PBEsol predicts that Ca$_{3}$SeTe$_{2}$ (Immm) has a low-frequency dielectric constant of 13.0.

r2SCAN gives Mg$_{3}$Zn$_{3}$S$_{2}$Te$_{3}$Se (Cm) (-1% uniaxial strain along [010]) a low-frequency dielectric constant of 8.6.

r2SCAN predicts that CsGaSe$_{2}$ (C2/c) has a low-frequency dielectric constant of 8.2.

PBEsol gives AlScIn$_{2}$N$_{4}$ (Cm) a low-frequency dielectric constant of 43.5.

r2SCAN predicts that CdMg4O5 (I-4m2) (+6.75% shear strain between [001] and [100]) has a low-frequency dielectric constant of 6.6.

PBEsol gives rhombohedral double perovskite Ba$_{2}$BiSbO$_{6}$ a low-frequency dielectric constant of 32.0.

r²SCAN+D3(BJ)-ATM gives Ca$_{2}$In$_{4}$SO$_{7}$ (R3m) a low-frequency dielectric constant of 11.2.

r2SCAN predicts that LiLa$_{2}$AuO$_{2}$Te$_{2}$ (P$\bar{4}$m2) (on the lattice of LiLa2AuO2Se2) has a low-frequency dielectric constant of 16.2.

PBEsol gives diamond (carbon) (-1.2% uniaxial strain along [111]) a low-frequency dielectric constant of 5.8. Experimentally, unstrained C (Fd-3m) has a static permittivity of 5.7 (roughly).

r²SCAN+D4 predicts that Al$_{3}$InN$_{4}$ (P$\bar{4}$3m) has a low-frequency dielectric constant of 8.9.

PBEsol predicts that tellurium(IV) oxide (C2) (-3% biaxial strain in the (100) plane) (remark: doubtful: it relaxed to a cell whose proportions differ from the given one's by over 8%) has a low-frequency dielectric constant of 21.0. In the lab, unstrained TeO2 (P41212) shows a static permittivity of 23.4 (single crystal, 298 K).

PBEsol gives BaCaY$_{4}$O$_{8}$ (F$\bar{4}$3m) a low-frequency dielectric constant of 14.6.